Task: estimate the PBEsol result for TiMo3CN3 (space group P3m1).
Answer: cell volume per atom 9.8 A^3/atom

Q: What does PBEsol give for GaAlN2 (space group P3m1) (+1.5% biaxial strain in the (0001) plane)?
A: The strain along the (0001) plane normal is -0.774 %.

Q: What does GFN1-xTB (tight binding) give for TaSi3C2Ge2 (space group P3m1)?
A: The frequency of the lowest Γ-point optical mode (negative values denote imaginary frequencies) is 26.06 1/cm.

Task: estimate the PBEsol result for a sheet of In5GaS6 (remark: doubtful).
Answer: valence band maximum below the vacuum level 6.44 eV

Q: What does optB88-vdW give for boron nitride (space group P63/mmc) (+2.4% biaxial strain in the (0001) plane)?
A: The electron band mass is 0.49 m_0.

Task: estimate the HSE06@PBE result for vacancy-ordered double perovskite rubidium hexabromostannate (space group Fm-3m).
Answer: computed direct band gap 2.302 eV

Task: estimate the r²SCAN result for Ag5As (space group R32).
Answer: density of states at the Fermi level 0.203 states/eV per atom

Q: What does PBEsol give for CoZrN2Cl (space group F222) (+3.6% biaxial strain in the (001) plane)?
A: The DOS within ~0.4 eV of EF is 0.574 states/eV per atom, the highest spin moment of any atom is 1.759 μB and the half-trace of the in-plane stress tensor (compression negative) is 4.150 GPa.

Task: estimate the r²SCAN result for silica (space group Ima2) (+2.25% biaxial strain in the (100) plane) (remark: doubtful).
Answer: harmonic average of the effective mass of holes over crystal directions 3.651 m_0

Task: estimate the LDA result for rhombohedral double perovskite Ba2BiTaO6.
Answer: cell volume per atom 15.3 A^3/atom

Q: What does PBE give for InAlAsP (space group Pmm2) (-2% uniaxial strain along [100])?
A: The a-axis lattice constant is 4.025 angstrom, the lattice parameter b is 4.139 angstrom, the lattice constant c is 5.903 angstrom, the ρ_calc is 4.182 g/cc, the mean nearest-neighbour distance is 2.467 angstrom and the minimum first-shell coordination distance d_min of As is 2.484 angstrom.

Task: estimate the PBE result for B2 BeNi (+0.8% biaxial strain in the (001) plane).
Answer: cell volume per atom 9.0 A^3/atom

Q: What does PBE give for vacancy-ordered double perovskite Cs2SnCl6 (space group Fm-3m)?
A: The computed energy gap is 2.67 eV.
Measurements on Cs2SnCl6 (Fm-3m) find an optical gap of 4.53 eV (powder, diffuse reflectance).

Task: estimate the rev-vdW-DF2 result for W2Mo2Se7Te (space group Pm) (-0.75% biaxial strain in the (100) plane).
Answer: maximum distance from Te to its first-shell neighbors 2.714 angstrom and strain along the (100) plane normal 0.534 %

Task: estimate the MACE-MPA-0 (machine-learned potential) result for a 2D sheet of WSn2S6.
Answer: formation enthalpy -0.23 eV per atom

Task: estimate the PBE0@PBE result for rosiaite-type strontium metaantimonate (-3.6% biaxial strain in the (0001) plane, other dimensions held).
Answer: computed energy gap 5.97 eV
Measurements on unstrained SrSb2O6 (P-31m) find a band gap of 5.0 eV (powder, optical).

Q: What does LDA give for Os4Hg3Si3 (space group C2/m)?
A: The DOS within ~0.2 eV of EF is 0.609 states/eV per atom.

Task: estimate the HSE06 result for Ba2ZrTiO6 (space group Fm-3m) (+1% uniaxial strain along [001]).
Answer: computed direct band gap 3.910 eV

Task: estimate the r²SCAN result for VMoN2 (space group P3m1).
Answer: DOS within ~0.2 eV of EF 0.393 states/eV per atom

Q: What does PBEsol give for BaNi2PAs (space group I4mm)?
A: The computed energy gap is 0.00 eV.

Q: What does PBE+D3(BJ) give for MnBi2Se2Te2 (space group R3m) (+1% biaxial strain in the (0001) plane)?
A: The net magnetic moment μ is 0.71 μ_B/atom.

Task: estimate the HSE06@PBE result for CdZnTe2 (space group P-4m2) (+0.8% uniaxial strain along [001]).
Answer: computed direct band gap 1.432 eV

Q: What does PBEsol give for KRbMn2F6 (space group Fm-3m) (+0.75% biaxial strain in the (001) plane)?
A: The net magnetic moment μ is 0.00 μ_B/atom.

Task: estimate the PBE0@PBE result for Ge2Y2Te5 (space group P-3m1).
Answer: computed direct band gap 1.921 eV